Task: estimate the DFT-r2SCAN result for MoSe3Y [#156] ((0001) in-plane biaxial strain of +3.6%).
Answer: total magnetic moment per atom 0.46 Bohr magnetons per atom

Task: estimate the GW (G0W0@PBE) result for rock-salt NY.
Answer: calculated smallest direct gap 1.061 eV
In the lab, NY (Fm-3m) shows a smallest direct gap of 1.45 eV (powder, optical absorption edge).

Task: estimate the DFT-PBE result for ordered In0.5Ga0.5N [#156].
Answer: a-axis length 3.398 Å, cell parameter along the c axis 16.69 Å, theoretical density 6.345 g/cm³, average nearest-neighbor distance 2.028 Å, shortest center-to-vertex distance in the N coordination polyhedron 1.947 Å and first-shell N bond distance (max.) 2.200 Å

Q: What does DFT-PBEsol give for ZnSnSb2 [I-42d] (+1.2% biaxial strain in the (001) plane)?
A: The calculated band-gap energy is 0.00 eV.
In the lab, unstrained ZnSnSb2 (I-42d) shows a band gap of 0.4 eV.

Q: What does DFT (LDA) give for Zr3GeO8 [Pmm2]?
A: The E_form is -3.32 eV per atom.

Task: estimate the SevenNet-0 (machine-learned potential) result for TiTaW2Mo4 [R-3m] (-0.5% biaxial strain in the (0001) plane).
Answer: volume per atom 16.2 Å^3/atom

Task: estimate the DFT-PBE result for YSc2In2N5 [Immm] (+0.8% biaxial strain in the (001) plane).
Answer: energy relative to the unstrained structure 1.858 meV atom⁻¹ and mean biaxial stress (tension positive) 2.887 GPa

Task: estimate the RPBE result for CdGaLa2 [#38].
Answer: volume per atom 30.7 Å^3/atom